Simulation summary

In the lab, RuSrO3 (Pnma) shows a bulk modulus of 171.5 GPa (polycrystal, speeds of sound).
Task: estimate the r2SCAN meta-GGA result for RuSrO3 (P321).
Answer: K0 98 GPa

Q: What does r2SCAN meta-GGA give for the PtIrKSi2(001) surface (I-4m2)?
A: The specific surface energy is 0.39 J m-2.

Task: estimate the HSE06 hybrid DFT result for Co2ZnF6 (P42/mnm).
Answer: calculated minimum direct energy gap 4.82 eV, calculated density 4.65 g/cc and energy relative to competing phases 0 meV per atom

Q: What does HSE06 hybrid DFT give for TlPO2F2 (Cmcm)?
A: The calculated bandgap energy is 5.26 eV.

Task: estimate the GGA-PBEsol result for La3GaHf5Se3S10 (C2/m).
Answer: calculated density 6.60 g/cc, energy relative to competing phases 31 meV per atom and DOS at the Fermi level 0.26 per eV per atom

Q: What does r2SCAN+rVV10 give for CuSr2SiI (P63/mmc)?
A: The mean atomic volume is 28.5 Å³ per atom.

Task: estimate the HSE06 hybrid DFT result for Ca3Ga3Ge2NbO14 (P321).
Answer: formation energy from the elements -2.41 eV atom⁻¹

Task: estimate the r2SCAN meta-GGA result for InLuF6 (Pmn21).
Answer: mean atomic volume 11.5 Å³ per atom

Task: estimate the r2SCAN+rVV10 result for Nd5Zn4I (P4/mmm) (remark: 4f moments left out; the magnetic order is undecided).
Answer: highest magnetic moment on any atom 0.16 μB, saturation magnetization 0.06 T, unsigned degree of spin polarisation at EF 17 % and energy change from FM to the most stable non-FM ordering 1 meV per magnetic atom

Task: estimate the r2SCAN+U result for the Ga6Ni17O26(011) surface (P1) (remark: may be polar).
Answer: specific surface energy 1.53 J m-2

Q: What does r2SCAN+rVV10 give for the ordered SrMg0.5Hg0.5PF(100) surface (P-4m2)?
A: The specific surface energy is 1.01 J m-2.

Q: What does HSE06+D3 give for a neutral sulfur vacancy in In7Bi4TlS18 (Pm) (S-rich)?
A: The ΔEf is 0.98 eV.

Q: What does r2SCAN meta-GGA give for Cu2Ta4O11 (P-1)?
A: The modulus of rigidity (G) is 93 GPa and the modulus of elasticity is 241 GPa.

Q: What does DD-RSH-CAM with spin-orbit coupling give for LaMgSiPS6 (R3)?
A: The calculated difference between the lowest direct and fundamental band gaps (E_dir − Eg) in DD-RSH-CAM is 0.02 eV.

Task: estimate the HSE06 hybrid DFT result for TbLu3Br6 (C2/m) (remark: 4f levels left out).
Answer: calculated minimum direct energy gap 1.47 eV

Q: What does r2SCAN meta-GGA give for Fe2TiAl (Fm-3m)?
A: The K0 is 195 GPa.

Task: estimate the r2SCAN+U result for Ir4Cu4Ba7LiO24 (P1).
Answer: net magnetic moment μ 0.00 μB per atom

Task: estimate the r2SCAN meta-GGA result for AlInO3 (R3m).
Answer: modulus of rigidity (G) 96 GPa and modulus of elasticity 249 GPa

Task: estimate the r2SCAN+rVV10 result for Sr3GeO5 (P4/ncc).
Answer: modulus of rigidity (G) 46 GPa and modulus of elasticity 110 GPa

Q: What does HSE06 hybrid DFT give for ordered Cd0.6Zn0.4Te0.2Se0.8 (Imm2)?
A: The calculated minimum direct energy gap is 1.28 eV.

Task: estimate the r2SCAN meta-GGA result for Nb35ZnO36 (Pmmm).
Answer: mean atomic volume 12.5 Å³ per atom

Task: estimate the r2SCAN+rVV10 result for Al2GeS4 (P-3m1).
Answer: calculated density 2.85 g/cc, energy relative to competing phases 106 meV per atom and energy of cohesion 4.29 eV atom⁻¹

Task: estimate the GGA-PBEsol result for ordered TiTa0.5Nb0.5C2 (I-4m2).
Answer: K0 302 GPa

Q: What does r2SCAN meta-GGA give for Tl2TeO6 (P321)?
A: The net magnetic moment μ is 0.00 μB per atom.